First-principles data

Task: estimate the optB86b-vdW on r²SCAN geometries result for dititanium nitride in P42/mnm.
Answer: E_form -1.45 eV atom⁻¹
Experiment gives it a formation enthalpy of -397.4 kJ/mol (handbook value quoted as experimental).

Q: What does r²SCAN+rVV10//rev-vdW-DF2 give for monoclinic Mo4O11 (remark: not checked against measurements; has imaginary modes)?
A: The E_form is -2.12 eV atom⁻¹.
In the lab, it shows a formation enthalpy of -2834 kJ/mol (mP60, single crystal, 298.15 K, derived from peritectic phase equilibrium).

Task: estimate the r²SCAN+rVV10//rev-vdW-DF2 result for trititanium pentoxide in C2/m (remark: not checked against measurements).
Answer: E_form -3.29 eV atom⁻¹
In the lab, it shows a formation enthalpy of -2456 kJ/mol (monoclinic, 298 K).

Task: estimate the rev-vdW-DF2 result for iridium diphosphide in P21/c (remark: not checked against measurements).
Answer: E_form (from solid Ir and black phosphorus) -0.74 eV atom⁻¹

Q: What does RPBE on r²SCAN geometries give for TiB2 in P6/mmm?
A: The E_form is -1.04 eV atom⁻¹.
When TiB2 (P6/mmm) is measured, the formation enthalpy is -328 kJ/mol (298 K, calorimetry).

Q: What does optB88-vdW//rev-vdW-DF2 give for C15 ScAl2 in Fd-3m?
A: The E_form is -0.51 eV atom⁻¹.
In the lab, ScAl2 (Fd-3m) shows a formation enthalpy of -141.6 kJ/mol (reaction calorimetry).

Q: What does r²SCAN+rVV10//rev-vdW-DF2 give for Rh7B3 in P63mc (remark: not checked against measurements)?
A: The E_form is -0.26 eV atom⁻¹.

Task: estimate the rev-vdW-DF2 result for pentaniobium trisilicide in I4/mcm.
Answer: E_form -0.65 eV atom⁻¹
Measurements on it find a formation enthalpy of -116 kcal/mol (298 K).

Task: estimate the RPBE//rev-vdW-DF2 result for titanium dibromide in P-3m1 (remark: not checked against measurements; has imaginary modes; open d shells are described poorly without a U).
Answer: E_form (from solid Ti and Br₂ gas) -0.96 eV atom⁻¹

Task: estimate the r²SCAN+rVV10//rev-vdW-DF2 result for V8O in P42/mnm (remark: not checked against measurements; open d shells are described poorly without a U).
Answer: E_form -0.56 eV atom⁻¹

Task: estimate the rev-vdW-DF2 result for V2B3 in Cmcm (remark: not checked against measurements).
Answer: E_form -0.81 eV atom⁻¹
Experimentally, it has a formation enthalpy of -0.71551 eV/atom (298 K).

Task: estimate the r²SCAN+rVV10//rev-vdW-DF2 result for Rh3P2 in P-4m2 (remark: not checked against measurements; has imaginary modes).
Answer: E_form (from solid Rh and black phosphorus) -0.76 eV atom⁻¹